r²SCAN+D4 predicts that monoclinic AlAuAsBr(010) surface (No. 9) (18.2 Å thick) (remark: doubtful: it includes the strain energy of another functional's geometry) has a surface energy per unit area of 0.42 J/m². DFT-PBEsol predicts that orthorhombic In₂Ni₄Zr₂CdMg (No. 38) has an average bond length from Cd to its 6 closest atoms of 2.697 Å. PBEsol+D3 predicts that rock-salt magnesium selenide has an atomic volume of 19.8 Å^3/atom. DFT-PBE gives monoclinic Al₂GaN₃ (No. 8) (remark: doubtful: it includes the strain energy of another functional's geometry) a heat of formation of -1.21 eV per atom. DFT (LDA) predicts that a (100)-oriented film of Pt₂GeSi (~8 Å slab cut parallel to {110} of the tetragonal parent structure, with Sn occupying the outermost Ge sites) has a work function φ of 4.48 eV. When GaTe0.5Se0.5 (alloy, monoclinic, C2/m) is measured, the band gap is 1.8 eV (nanostructure, photoluminescence). PBE+D3 predicts that a sheet of Ga2TeSe (P-3m1) (2 layers) has a calculated smallest direct gap of 1.111 eV. HSE06@PBE gives the (100) surface of PbFBr (P4/nmm) (4.1 Å film) an EA of 3.12 eV. PBE+D3(BJ) predicts that an atomically thin sheet of 3R-gallium monoselenide (3 layers thick) has a cleavage energy Ecl of 0.31 J/m². DFT-PBE predicts that orthorhombic BiAgS (No. 62) has a heat of formation of -0.07 eV per atom. DFT-PBEsol predicts that monoclinic RbCsGe₂Cl₆ (No. 6) has a theoretical density of 3.069 g/cm3, a nearest-neighbor distance averaged over all atoms of 2.542 Å, an a-axis lattice constant of 5.830 Å, a b of 7.013 Å, a β angle of the conventional unit cell of 106.4 ° and an average bond length from Rb to its 10 closest atoms of 3.513 Å. DFT-PBEsol gives CsCl-type MoTa a theoretical density of 14.07 g/cm3, a nearest-neighbor distance averaged over all atoms of 2.769 Å, an average bond length from Mo to its 8 closest atoms of 2.769 Å and an average bond length from Ta to its 8 closest atoms of 2.769 Å. DFT (LDA) gives a (001)-oriented film of scandium monophosphide (ca. 11 Å thick) a work function φ of 4.64 eV. DFT-PBE predicts that the (100) surface of SiGeO4 (Cmmm) (12.3 Å film) has a VBM depth below vacuum of 8.02 eV. DFT-r2SCAN predicts that a Sb-for-Si substitution (site 1 of 2) in tetragonal ScSi₂TaO₈ (No. 119) (site fraction 1/6) (remark: doubtful: the moment doesn't fit the electron count, so bands are partly filled on this k-mesh) has a calculated largest Eg near the Fermi energy of 2.051 eV and a calculated HOMO-LUMO gap of 0.000 eV. DFT-r2SCAN predicts that a neutral Ti vacancy (15-fold site) in D88 pentatitanium trisilicide (Si-rich limit, 32-atom supercell) has a formation energy of 2.48 eV. DFT-PBE predicts that the (001) surface of Fe2Ni3 (Immm) (19.0 Å film) has a nearest-neighbor distance averaged over all atoms of 2.473 Å, a slab thickness d between the centres of the outermost atoms of 17.53 Å and a minimum nearest-neighbour distance of 2.443 Å. DFT-HSE06 predicts that monoclinic Zn₇MgO₈ (No. 6) has a calculated largest Eg near the Fermi energy of 2.675 eV and a calculated HOMO-LUMO gap of 2.675 eV. DFT-PBE gives a neutral Hf vacancy (next to 6 N) in rhombohedral Ti₂Hf₂CN₃ (No. 160) (32-atom host supercell) a DOS near EF (about ±0.4 eV) of 0.297 states/eV per atom. Experiment gives SnO2 (rutile, P42/mnm) an ionisation energy of 8.5 eV. DFT-PBEsol predicts that rutile tin(IV) oxide(001) surface (4.8 Å thick) has a VBM depth below vacuum of 6.25 eV. DFT-PBEsol gives orthorhombic NbZrHfN₃(010) surface (No. 44) (6.7 Å thick) (remark: doubtful) a DOS near EF (about ±0.2 eV) of 0.340 states/eV per atom. DFT-r2SCAN predicts that a neutral O vacancy (next to 2 Al) in rhombohedral scandium orthoaluminate (No. 155) (40-atom supercell, elemental reference states) has a formation energy of 7.30 eV. DFT-PBE predicts that tetragonal sodium tetraselenophosphate (No. 114) has a reciprocal of the direction-averaged inverse hole effective mass of 0.813 m_e. DFT-PBEsol predicts that the (100) surface of Fe3PtNi2 (C2/m) (11.5 Å film) has a DOS near EF (about ±0.2 eV) of 0.795 states/eV per atom, a spin polarization near the Fermi level of -48.51 % and a maximum spin magnetic moment on a single atom of 2.982 Bohr magnetons. DFT-PBEsol predicts that BeZn2Te3 (Imm2) has an atomic volume of 25.8 Å^3/atom. RPBE gives orthorhombic platinum digermanide(110) surface (No. 58) (12.7 Å thick) (remark: doubtful: it includes the strain energy of another functional's geometry) a surface energy per unit area of 0.74 J/m². rev-vdW-DF2 predicts that a sheet of CuSb4AlTe8 (C2/m) (2 layers) has a cleavage energy Ecl of 0.40 J/m². DFT-r2SCAN gives monoclinic Sn₄Ni₃(110) surface (No. 12) (11.6 Å thick) a work function φ of 4.51 eV. r²SCAN+D3(BJ) gives a neutral Mo interstitial in Mo3WS8 (Imm2) (24-atom cell) (remark: doubtful: the cells may differ in a second way, such as a distortion that only some of them made, so their differences needn't come from the stated change) a maximum host-atom displacement of 0.948 Å. As measured, AlAs (F-43m) has an electron affinity of 3.5 eV (approximate value). r²SCAN+D4 gives wurtzite aluminium arsenide(101̄0) surface (17.4 Å thick) an EA of 3.72 eV. As measured, undoped LiTaO3 (R3c) has a band gap of 4.5 eV (UV absorption edge). HSE06+D3(BJ) gives Ti substituting for Ta in ferroelectric LiTaO3 (R3c) (1 in 8) a calculated largest Eg near the Fermi energy of 4.647 eV, a calculated HOMO-LUMO gap of 0.000 eV, a net spin magnetisation per cell of 1 Bohr magnetons and a maximum spin magnetic moment on a single atom of 0.217 Bohr magnetons. DFT-r2SCAN gives L21 SnFe₂Ti a DOS near EF (about ±0.4 eV) of 0.272 states/eV per atom. vdW-DF2 predicts that the (110) surface of IrO2 (Pa-3) (3.4 Å film) (remark: doubtful: it includes the strain energy of another functional's geometry) has a surface energy per unit area of 1.81 J/m².